How well do first-principles methods describe BaMnF5 (P212121)?

Volume. In the lab it is 14.30 Å³/atom (diffraction). Calculations give 13.82 Å³/atom with r²SCAN+rVV10, 14.22 Å³/atom with r²SCAN+U and 15.87 Å³/atom with PBE+U.